DFT results

monoclinic Y₂TaNbO₈ (C2), uniaxial strain ∥ [010]: -3% by r²SCAN -> mean atomic volume 12.1 Å³ per atom
orthorhombic Ag₁₁CuSn₄ (Pmm2), +2.4% equibiaxial strain in (001), other strain components zero by PET-MAD-S 1.6 (machine-learned potential) -> strain-induced change in total energy 10.86 meV/atom, direction-averaged in-plane stress σip (positive for tension) 3.676 GPa
Gd2BiO2 (I4/mmm) by MACE-MPA-0 (machine-learned potential) -> E_form -2.75 eV per atom
orthorhombic MgPb₂S₂Se (Immm), (001) plane strained biaxially by -1.2% by PBE -> calculated electronic band gap 0.43 eV
LuNi2B2C (I4/mmm), +3.6% biaxial strain in the (110) plane by PBE -> electronic DOS in a window of about ±0.2 eV centered on the Fermi energy 0.491 states/eV per atom
trigonal Hf₂TaSe₆ (P3̄m1), applied [112̄0]–[11̄00] shear of +6.75% by rev-vdW-DF2 -> mean nearest-neighbor separation 2.629 Å, shortest Ta–X distance (X in the first shell) 2.616 Å, largest Ta–ligand distance in the first coordination shell 2.660 Å
rhombohedral ordered HgS₀.₅Te₀.₅ (R3m) by MACE-MPA-0 (machine-learned potential) -> Voigt–Reuss–Hill shear modulus 13.07 GPa, polycrystalline Young's modulus (Hill) 35.24 GPa, c11 59.40 GPa, c12 28.61 GPa, c13 26.17 GPa, c33 66.18 GPa
monoclinic YSc₆InN₈ (C2/m) by PBEsol -> conduction-band effective mass 0.25 mₑ
trigonal ordered SnS₀.₅Se₁.₅ (P3̄m1), +3% equibiaxial strain in (0001), other strain components zero by PBE+D3(BJ) (remark: doubtful) -> hole effective mass (harmonic mean over directions) 0.611 mₑ
tetragonal HfMoN₂F₂ (P4̄m2) by revPBE -> calculated electronic band gap 0.15 eV
orthorhombic BaCaCu₂O₄ (Amm2), pressure: 2 GPa by PBE -> cell parameter a 3.993 Å, lattice parameter b 3.678 Å, lattice parameter c 16.25 Å, density ρ 5.126 g/cm3, mean nearest-neighbor separation 2.054 Å, shortest Ca–X distance (X in the first shell) 2.446 Å
orthorhombic FeSbS₄ (Cmmm) by PBEsol (remark: doubtful: it includes the strain energy of another functional's geometry) -> E_form -0.12 eV per atom
monoclinic Ga₃PAsSb (Cm) by PET-OMat-S (machine-learned potential) -> B0 56 GPa
Ta₃SnS₈, isolated sheet by optB86b-vdW -> work function φ 5.33 eV
InBP2 (R3m) by PBEsol -> electronic DOS in a window of about ±0.2 eV centered on the Fermi energy 0.098 states/eV per atom
4H-Ge, (0001) plane strained biaxially by -1.2% by Tersoff (force field) -> strain-induced change in total energy 3.827 meV/atom, direction-averaged in-plane stress σip (positive for tension) -2.304 GPa
monoclinic Li₃In₂CoO₆ (C2/m) by PBEsol -> calculated electronic band gap 1.27 eV
tetragonal Li₂PdI₆ (I4/mmm) by r²SCAN -> mean atomic volume 36.4 Å³ per atom
CsCl-type SiRu, pressure: 3 GPa by LAK -> mean atomic volume 12.5 Å³ per atom
monoclinic LiAg₂ (P2/m), +1.5% strain along [010], no Poisson relaxation by LDA -> mean nearest-neighbor separation 2.677 Å, shortest Li–X distance (X in the first shell) 2.651 Å, largest Li–ligand distance in the first coordination shell 3.113 Å
tetragonal MgAuGa (I4̄m2) by PBEsol -> mean atomic volume 20.9 Å³ per atom [expt.: MgAuGa (P-62m): volume = 17.62 Å³/atom (296 K, diffraction)]
tetragonal W₂CuNiAl₈ (P4/mmm) by PBE -> mean atomic volume 17.8 Å³ per atom
rhombohedral ordered AlAs₀.₅Sb₀.₅ (R3m), applied [11̄00]–[0001] shear of +1.5% by PET-OMat-S+D3(BJ) (machine-learned potential) -> strain-induced change in total energy 0.496 meV/atom, shear stress 0.413 GPa
Cd2Zn2SeSTe2 (P3m1) by WC -> calculated electronic band gap 0.59 eV